Calculated properties

LDA gives FeAl (Pm-3m) (+0.8% biaxial strain in the (111) plane) a calculated energy band gap of 0.00 eV. Measurements on unstrained FeAl (Pm-3m) find a band gap of 0 eV (metallic, no gap).
HSEsol gives W2Ru5Ni (Amm2) (-2% biaxial strain in the (001) plane) a calculated energy band gap of 0.00 eV.
HSE06+D3(BJ) gives monoclinic C<sub>2</sub>H<sub>8</sub>FN<sub>4</sub>O<sub>4</sub>P (Cc) a calculated energy band gap of 6.67 eV.
HSE06 gives tetragonal Cd<sub>8</sub>NbTi (P4/m) (on the lattice of TiNbAu8) a calculated energy band gap of 0.00 eV.
evGW0@r2SCAN predicts that cyclohexasulfur (sulphur) (at 1.5 GPa) has a calculated energy band gap of 3.74 eV. As measured, S (orthorhombic, Fddd) at ambient pressure has a band gap of 2.6 eV.
LDA predicts that cubic GaMnRh<sub>2</sub> (Fm-3m) (spins tetrahedral) has a calculated energy band gap of 0.00 eV.
rMGGAC predicts that rhombohedral Rh<sub>4</sub>S<sub>3</sub>Sb<sub>4</sub>Se (R3) has a calculated energy band gap of 1.23 eV.
vdW-DF-C09 gives trigonal AsBCaO<sub>5</sub> (P3<sub>1</sub>21) a calculated energy band gap of 3.21 eV.